Calculated properties

PET-OMat-S (machine-learned potential) run on tetragonal K2VNbO6 (space group P4/mmm, no. 123) finished: volume = 12 A^3/atom
optB88-vdW run on rhombohedral GeBi2Te4 (space group R3m, no. 160) finished: volume = 35 A^3/atom; vs observed: GeBi2Te4 (R-3m): volume 29.61 Å³/atom (diffraction)
GGA-PBEsol run on rhombohedral SiSn (space group R3m, no. 160), biaxial ε_∥ = -1.5%, (0001) plane finished: volume = 26 A^3/atom
PBE+D3(BJ) run on β-gallium oxide, biaxial ε_∥ = +4.5%, (001) plane finished: volume = 12 A^3/atom; vs observed: unstrained Ga2O3 (C2/m): volume 10.44 Å³/atom (273 K, diffraction)